We ran HSE06, with r2SCAN's spin-orbit correction on BiSiTe3 (space group No. 162) and found that its calculated band-gap energy (E_g) in the PV cell is 0.44 eV. Measurements on BiSiTe3 (R-3) find a band gap of 0.25 eV (infrared absorption edge). When LaCuNb2O7 (space group No. 119) is calculated with derived from the RPA on formation and cohesion (on r2SCAN's orbitals), the RPA-calculated energy of formation per atom of oxygen is -4.20 eV.